First-principles data

Within r2SCAN, Pd2AgAu in R3m is found to have a crystal elongation from the Wulff construction of 1, a degree of flatness of the equilibrium particle shape of 1.2, a dominant facet family's share of the equilibrium crystal shape (ECS) area of 44 %, a Wulff-averaged surface energy of 1.195 J m-2, an energy of formation for a particle 5 nanometres in size of 0.109 eV atom⁻¹ and a sphericity Ψ of the equilibrium particle shape of 0.91. cobalt pyrophosphate in P21/c was studied in r2SCAN+U+rVV10, where its cell volume per atom equals 10.6 Å³/atom. In experiments on it, the volume is 10.95 Å³/atom (diffraction). Within r2SCAN, Sc2PtSi3 in P21/m is found to have a density ρ of 6.31 g/cm³, an E_compound − E_competing phases of 72 meV atom⁻¹, a cohesive energy of 5.49 eV atom⁻¹ and a density of states at the Fermi level of 0.35 per eV per atom. the (112) Hf2Ni2Pd surface in I4/mmm (without spin polarization) was studied in r2SCAN, where its E_surf equals 1.94 J m-2. InWO4 in Cmmm was studied in HSE06 (remark: the magnetic order is undecided), where its maximum magnetic moment on an individual atom equals 0.43 Bohr magnetons, its spontaneous magnetization equals 0.16 T and its energy by which FM order is favored over the best competing order equals 0.0 meV per magnetic atom. Within HSE06, SrMgO2 in Pnma is found to have a calculated E_g^dir of 5.25 eV and a calculated electronic band gap E_g with SOC included of 5.24 eV. Within r2SCAN, kesterite copper zinc germanium sulfide in I-4 is found to have a formation energy of -0.57 eV atom⁻¹. A neutral C vacancy in TaMo3B2C2 in Amm2 (C-rich) was studied in r2SCAN, where its ΔE_f equals 0.43 eV. Rb2Fe2TiMo6O24 in P-1 was studied in r2SCAN+U, where its bulk modulus B equals 29 GPa. Cr3GeN in P-421m was studied in PBEsol, where its bulk modulus B equals 236 GPa. Within r2SCAN, Sc3Ni6Ge2 in Im-3m is found to have a cell volume per atom of 14.0 Å³/atom. Within r2SCAN, OsCu48Sn15 in Fmm2 is found to have a formation energy of 0.06 eV atom⁻¹. InB31N32 in Imm2 was studied in HSE06+D3, where its net magnetization equals 0.00 μB per atom. Within r2SCAN+rVV10, HfTi2Ge in P42/n (no spin) is found to have a formation energy of -0.48 eV atom⁻¹. Within r2SCAN, Mg as a dilute alloying solute in MnGe2 in I4/mcm is found to have a magnesium heat of solution of -0.12 eV, a heat of solution of magnesium at its solubility limit of 0.48 eV and a Mg solute misfit volume ΔV of 7.8 Å3. ScNi4Sn in F-43m was studied in r2SCAN, where its density ρ equals 8.29 g/cm³, its E_compound − E_competing phases equals -20 meV atom⁻¹, its cohesive energy equals 4.67 eV atom⁻¹ and its density of states at the Fermi level equals 0.72 per eV per atom.